YCo3 [R-3m] (-0.8% biaxial strain in the (0001) plane) was studied in PBEsol, where its volume equals 13.7 Å^3/atom. As measured, unstrained YCo3 (R-3m) has a volume of 14.77 Å³/atom (diffraction).
Within r2SCAN+D3(BJ), Li3Pb [Fm-3m, cubic] is found to have a volume of 17.9 Å^3/atom. In experiments on it, the volume is 18.69 Å³/atom (diffraction).
Within PBEsol, Mn3Pt [P-4m2, tetragonal] is found to have a volume of 12.6 Å^3/atom. Measurements on Mn3Pt (Pm-3m) find a volume of 14.08 Å³/atom (diffraction).
WNbC [P3m1] was studied in r²SCAN, where its volume equals 13.2 Å^3/atom.
Within rev-vdW-DF2, Ge2SbAlTe5 [P3m1] is found to have a volume of 28.5 Å^3/atom.
Within vdW-DF-cx, VN [P4/nmm, tetragonal] (P = 4 GPa) is found to have a volume of 8.5 Å^3/atom. In experiments on VN (Fm-3m) at ambient pressure, the volume is 8.79 Å³/atom (diffraction).
Within LDA, InAuS [Cmme, orthorhombic] is found to have a volume of 26.3 Å^3/atom.
Within RPBE, ordered TaNbCTe0.5S0.5 [Pmm2, orthorhombic] is found to have a volume of 15.3 Å^3/atom.
Within GFN1-xTB (tight binding), ordered Sn0.1Si0.4Ge0.5 [Cm, monoclinic] (uniaxial [001] strain of -3%) is found to have a volume of 23.6 Å^3/atom.
HfNbN2 [C2/m] (+1.2% uniaxial strain along [100]) was studied in PET-OMat-S (machine-learned potential), where its volume equals 11.4 Å^3/atom.
Within r²SCAN, LiPtGa2 [Fm-3m] is found to have a volume of 14.2 Å^3/atom. As measured, LiPtGa2 (Fm-3m) has a volume of 13.87 Å³/atom (diffraction).
Within LDA, YAuS2O8 [Amm2, orthorhombic] is found to have a volume of 13.6 Å^3/atom.
TiNbO4 [I-4m2, tetragonal] was studied in MACE-MPA-0 (machine-learned potential), where its volume equals 12.5 Å^3/atom.
Within PET-OMat-S (machine-learned potential), R8 Ge [R-3] is found to have a volume of 21.7 Å^3/atom. As measured, Ge (Fd-3m) has a volume of 22.63 Å³/atom (298 K, diffraction).
AlTaO4 [P-4m2, tetragonal] was studied in PET-OMat-S (machine-learned potential), where its volume equals 10.1 Å^3/atom. Experimentally, AlTaO4 (C2/m) has a volume of 11.73 Å³/atom (diffraction).
Zn2HfGeO6 [R3, rhombohedral] was studied in MACE-MPA-0 (machine-learned potential), where its volume equals 10.9 Å^3/atom.
Within PBE+D3(BJ), LiH [Fm-3m] (-3% uniaxial strain along [110]) is found to have a volume of 7.1 Å^3/atom. When unstrained LiH (Fm-3m) is measured, the volume is 8.45 Å³/atom (diffraction).
FeNiB2 [Cm, monoclinic] was studied in MACE-MPA-0 (machine-learned potential), where its volume equals 7.9 Å^3/atom.
Ho3Co2Ga6 [Pmmn, orthorhombic] was studied in PBE, where its volume equals 18.0 Å^3/atom.
Within r²SCAN, InP (uniaxial [110] strain of -2.25%) is found to have a volume of 25.5 Å^3/atom. When unstrained InP (F-43m) is measured, the volume is 25.41 Å³/atom (diffraction).
Within PBE, KSbN2O8 [R-3, rhombohedral] (biaxial ε∥ = +1.5%, (0001) plane) is found to have a volume of 12.5 Å^3/atom.
Within r²SCAN, ordered Ba0.5Sr0.5NbO3 [Fm-3m, cubic] (biaxial ε∥ = +1%, (001) plane) is found to have a volume of 13.7 Å^3/atom.
Within r²SCAN, Ge4Si3C [Cm, monoclinic] is found to have a volume of 18.7 Å^3/atom.
Within PBE+D3(BJ), 3R-MoSSe [R3m, rhombohedral] is found to have a volume of 18.3 Å^3/atom.